{"formula": "ZrSiTe4", "sg": "Cmc2_1, no. 36", "xc": "r2SCAN+rVV10", "G [GPa]": 21, "Young modulus [GPa]": 51}
{"formula": "Al2GaNaAs2Se2", "sg": "P-4m2, no. 115", "case": "light: 520, lifetime: 1, gap: HSE06, bands: semilocal", "xc": "AMSET (on r2SCAN's bands)", "electron mobility μ_n in the solar cell [cm² V⁻¹ s⁻¹]": 283.9, "hole mobility μ_p in the solar cell [cm² V⁻¹ s⁻¹]": 19.0}
{"formula": "NaCl-type SrTe", "xc": "HSE06", "calculated band-gap energy [eV]": 2.44, "measured": "smallest direct gap 3.6 eV (optical spectroscopy)"}
{"formula": "V3Mn2Fe", "sg": "P-3m1", "xc": "r2SCAN", "largest atom-resolved magnetic moment [μB]": 2.86, "μ_0M_s [T]": 0.18, "magnitude of the spin polarisation P at the Fermi energy [%]": 11}
{"formula": "Nb12Li11O36", "sg": "P1, no. 1", "xc": "r2SCAN", "density [g cm⁻³]": 4.60, "energy relative to competing phases [meV per atom]": 29, "cohesive energy per atom [eV/atom]": 6.09}
{"formula": "Sb2B3N3TeI", "sg": "R32, no. 155", "xc": "r2SCAN+rVV10", "density [g cm⁻³]": 4.46, "energy relative to competing phases [meV per atom]": 31, "cohesive energy per atom [eV/atom]": 5.18}
{"formula": "Mo3PN4", "sg": "P63mc", "case": "no spin", "xc": "r2SCAN+rVV10", "density [g cm⁻³]": 7.59, "cohesive energy per atom [eV/atom]": 5.41, "N(E_F) [per eV per atom]": 0.321}
{"formula": "Rh2Si2Se", "sg": "P2_1, no. 4", "xc": "r2SCAN+rVV10", "ΔH_f [eV/atom]": -0.69}
{"formula": "GaCu5O3S", "sg": "P2_1/c, no. 14", "xc": "r2SCAN+rVV10", "density [g cm⁻³]": 6.17, "energy relative to competing phases [meV per atom]": 67, "cohesive energy per atom [eV/atom]": 4.33}
{"formula": "Ac2Pd2O5", "sg": "Ima2", "xc": "r2SCAN", "volume [Å3/atom]": 15.1}
{"formula": "MnW6Nb2", "sg": "P-3m1, no. 164", "xc": "r2SCAN", "bulk modulus B [GPa]": 238}
{"formula": "InMnF3", "sg": "P2_13, no. 198", "xc": "r2SCANh", "calculated band-gap energy [eV]": 3.63}